| Compound | Symmetry | Case | Theory | Remark | Result | experiment |
|---|---|---|---|---|---|---|
| spinel In2MnO4 | - | +0.75% equibiaxial strain in (001) | AM05+U | - | largest local magnetic moment (spin contribution) 4.593 μB | - |
| 4H-ZnS | P63mc | - | GGA-PBEsol | - | lowest zone-centre optic mode frequency (negative when imaginary) 56.83 1/cm; average electronic part of the relative permittivity 6.031; long-wavelength refractive index n∞ averaged over polarisation directions 2.456; refractive index difference ne − no 0.012 | ZnS (phase not stated): electronic permittivity = 5.1 (square of refractive index); ZnS (sphalerite, F-43m): refractive index = 2.368 (visible); ZnS (wurtzite, P63mc): size of the birefringence = 0.02 |
| CuAg | P4/mmm, No. 123 | - | PET-OMAD-S (machine-learned potential) | - | atomic volume 14.0 A^3/atom | - |
| Mn3Co | P4/mmm | - | vdW-DF-C09 | doubtful | near-Fermi-level density of states (DOS, window half-width ≈ 0.2 eV) 1.266 states/eV per atom; average vF 1.955 10⁵ m/s; near-EF spin polarization 72.54 %; largest local magnetic moment (spin contribution) 2.432 μB | - |
| AlGaNP | P3m1, No. 156 | -1.2% strain applied along the [11-20] axis | GGA-PBE | - | theoretical VBM–CBM gap 0.00 eV | - |
| GaSc2Y2N5 | I4/mmm, No. 139 | - | PET-MAD-S 1.6 (machine-learned potential) | - | atomic volume 12.6 A^3/atom | - |
| GaInTe2 | P-6m2, No. 187 | - | r²SCAN+D3(BJ) | - | theoretical VBM–CBM gap 0.59 eV | - |
| ThPtSn | F-43m | - | AM05 | - | Hill-averaged shear modulus GH 46.47 GPa; Young's modulus (Voigt–Reuss–Hill average) 123.5 GPa; C11 201.1 GPa; C12 79.28 GPa; C44 38.74 GPa | - |
| CrZr2Ta3N6 | P3m1, No. 156 | - | GGA-PBE | - | magnetic moment per atom 0.20 μB per atom | - |
| Sn3GeO8 | I-42m, No. 121 | +1.2% equibiaxial strain in (001) | rigid-ion Morse (force field) | - | energy difference ΔE with respect to the unstrained lattice 5.200 meV/atom; avg. in-plane stress (+ = tension) 6.072 GPa | - |
| Pt6FeMn | P4/mmm, No. 123 | +0.5% strain applied along the [110] axis | GGA-PBEsol | - | magnetic moment per atom 1.07 μB per atom | - |
| GeSi3 | C2, No. 5 | - | SCAN | doubtful: it includes the strain energy of another functional's geometry | enthalpy of formation 0.20 eV atom⁻¹ | - |
| InTe | R3m, No. 160 | - | PBE+D3(BJ) | - | energy difference ΔE with respect to the C2/m phase 2.49 meV/atom | - |
| CuAu-ordered AlGaAs2 | - | -0.5% equibiaxial strain in (001) | GGA-PBE | - | atomic volume 23.5 A^3/atom | - |
| MoGeSi | I4mm, No. 107 | +0.75% strain applied along the [001] axis | GGA-PBE | - | theoretical VBM–CBM gap 0.00 eV | - |
| Sn2Cu3Ni3 | R-3m, No. 166 | - | AM05 | - | theoretical VBM–CBM gap 0.00 eV | - |
| Cr2PI | Pmn21, No. 31 | +1% strain applied along the [001] axis | SevenNet-l3i5 (machine-learned potential) | doubtful | energy difference ΔE with respect to the unstrained lattice 0.760 meV/atom; uniaxial stress σ (positive in tension) 1.331 GPa | - |
| AlTi | P-6m2, No. 187 | - | GGA-PBE | - | atomic volume 16.7 A^3/atom | - |
| PdSb3 | Im-3 | - | GGA-PBEsol | - | incompressibility 80 GPa | - |
| CuRuTa2 | P4mm, No. 99 | - | GGA-PBEsol | without LO-TO splitting | ω_max(Γ) 215 1/cm | - |
| TiVSiGe | Pmm2 | +3.6% biaxial strain in the (001) plane, other dimensions held | GGA-PBE | - | theoretical VBM–CBM gap 0.00 eV | - |
| WK2OF4 | Cmcm, No. 63 | - | CHGNet 0.3.0 (machine-learned potential) | - | atomic volume 18.5 A^3/atom | - |
| SiO2 | Pnma, No. 62 | - | TPSS | - | theoretical VBM–CBM gap 5.73 eV | SiO2 (amorphous, fused silica): band gap = 9.0 eV (298 K) |
| MoRuN2 | P3m1, No. 156 | - | DFT-LDA | - | theoretical VBM–CBM gap 0.00 eV | - |
| MnNiP | P-62m | +3% biaxial strain in the (0001) plane | DFT-LDA | - | near-Fermi-level density of states (DOS, window half-width ≈ 0.2 eV) 0.705 states/eV per atom; near-EF spin polarization -64.59 %; largest local magnetic moment (spin contribution) 2.094 μB; energy difference ΔE with respect to the unstrained lattice 17.48 meV/atom; avg. in-plane stress (+ = tension) 8.461 GPa | - |
| Hg2MgS3 | P3m1, No. 156 | - | r2SCAN meta-GGA | without LO-TO splitting | ω_max(Γ) 347 1/cm | - |
| Na5InSe2S2 | P21 | - | GGA-PBEsol | - | atomic volume 24.5 A^3/atom | - |
| CaS | Fm-3m, No. 225 | fixed SrS cell | HSE06 hybrid DFT | - | theoretical VBM–CBM gap 3.68 eV | unstrained CaS (NaCl type, Fm-3m): band gap = 4.43 eV (single crystal, 2 K, indirect, X conduction band to Γ valence band) |
| beta-H2CdO2 | - | +1% equibiaxial strain in (0001) | MACE-MPA-0+D3(BJ) (machine-learned potential) | - | atomic volume 10.2 A^3/atom | unstrained H2CdO2 (Cm): volume = 9.85 Å³/atom (diffraction) |
| NiAs-type MoN | - | - | GGA-PBEsol | - | enthalpy of formation -0.61 eV atom⁻¹ | MoN (phase not stated): formation enthalpy = -17 kcal/mol |
| Ti3SrBa2O9 | Cmmm, No. 65 | +2% biaxial (001) strain at constant perpendicular cell length | GGA-PBEsol | - | energy difference ΔE with respect to the unstrained lattice 11.82 meV/atom; avg. in-plane stress (+ = tension) 7.705 GPa | - |
| Ca3NAs | Pnma, No. 62 | +1.5% biaxial (010) strain at constant perpendicular cell length | PBE0@PBE | - | theoretical direct gap Eg,dir 2.620 eV | - |